First-principles data

hybrid DFT (HSE06) gives LiAuH2 (space group R-3m) a calculated Eg^dir of 1.205 eV.
optPBE-vdW predicts that Cs6OTe2 (space group P-3m1) has a C44 of 5.98 GPa, a Hill-averaged Poisson ratio of 0.274, an isotropic aggregate VP of 2.315 km s⁻¹, a polycrystalline transverse sound velocity of 1.292 km s⁻¹ and a Debye temperature (elastic) of 121.7 K.
DFT (LDA) predicts that Re7Os (space group P-6m2) has a density of states within about 0.4 eV of the Fermi energy of 0.781 states/eV per atom and a mixing enthalpy (reference states: Re and Os, both in space group P63/mmc) of -31.09 meV/atom.
DFT (r2SCAN) predicts that AgCd2AlTe4 (space group I-42m) (-1.5% biaxial strain in the (001) plane) has an energy relative to the unstrained structure of 2.037 meV/atom and an average in-plane normal stress (+ tensile, − compressive) of -0.671 GPa.
vdW-DF2 predicts that LaHf3 (space group P-6m2) has an E_f of 0.17 eV atom⁻¹.
MACE-MPA-0 (machine-learned potential) predicts that Li2Sc2STe3 (space group C2) has an E_f of -1.17 eV atom⁻¹.
DFT (r2SCAN) predicts that Ga3AlN2P2 (space group Cm) (-0.75% uniaxial strain along [010]) has a cell parameter a of 12.87 Å, a cell length b of 3.477 Å, a unit-cell parameter c of 6.092 Å, a crystallographic density Dx of 4.465 g/cc, a ⟨dNN⟩ of 2.058 Å and a minimum distance from Ga to its nearest neighbors of 1.970 Å.
hybrid DFT (HSE06) gives RbAgBr2 (space group R-3m) a calculated band gap Eg of 3.54 eV.
MACE-MPA-0 (machine-learned potential) predicts that RbYTe2 (space group P-3m1) has a B0 of 25 GPa.
DFT (r2SCAN) predicts that α-Ge3N4 (+2.4% uniaxial strain along [11-20], other dimensions held) has a static k value of 9.3. When Ge3N4 (amorphous) is measured, the static permittivity is 8 (CVD film).
MACE-MPA-0 (machine-learned potential) gives ZnLa2 (space group P4/mmm) an E_f of -0.22 eV atom⁻¹.
hybrid DFT (HSE06) predicts that LaSnSbS6 (space group P312) has an E_f of -0.76 eV atom⁻¹.
DFT (r2SCAN) predicts that Mg2SnO4 (space group Cmc21) (at 5 GPa) (remark: without LO-TO splitting) has a highest phonon wavenumber at q = 0 (without LO–TO splitting) of 726 cm⁻¹.
SOGGA predicts that NaCl-type CrC (-1.6% biaxial strain in the (110) plane) (remark: without LO-TO splitting) has a highest phonon wavenumber at q = 0 (without LO–TO splitting) of 560 cm⁻¹.
hybrid DFT (HSE06) gives Ge2SeTe (space group R3m) (-1.5% uniaxial strain along [1-100]) a calculated Eg^dir of 1.507 eV.
vdW-DF-cx predicts that Mg3Te2S (space group Cc) (at 1.5 GPa) has a calculated band gap Eg of 2.51 eV.
r2SCAN0 gives beta-SrCN2 (space group R-3m) a calculated Eg^dir of 6.241 eV.
DFT (r2SCAN) gives TiV3Mo2C3 (space group P3m1) a V/N of 11.7 Å^3/atom.
PBEsol+SOC gives Mg3Y2Mn (space group P4/mmm) a net magnetic moment μ of 0.55 μB/atom.
DFT (r2SCAN) predicts that Cd3Al3Sb3SO2 (space group Cm) has an E_f of -0.75 eV atom⁻¹.
PBEsol+DMFT predicts that MgMnNi4Au2N2 (space group I4/mmm) (-1% biaxial strain in the (100) plane) (remark: not the ground state) has a largest lasting magnetic moment of any d shell in the paramagnetic regime of 3.415 μ_B and a maximum short-time (τ = 0) d-shell moment of 3.597 μ_B.
AM05 predicts that TiV2 (space group I4/mmm) has a V/N of 14.2 Å^3/atom.
DFT (PBEsol) gives Ir2AuZn4 (space group Cmmm) an electrical resistivity at 300 K of 7.1 uOhm cm.
PET-OMat-S (machine-learned potential) gives In2S3 (space group C2/m) a V/N of 24.0 Å^3/atom. Experiment gives In2S3 (R-3c) a volume of 21.83 Å³/atom (diffraction).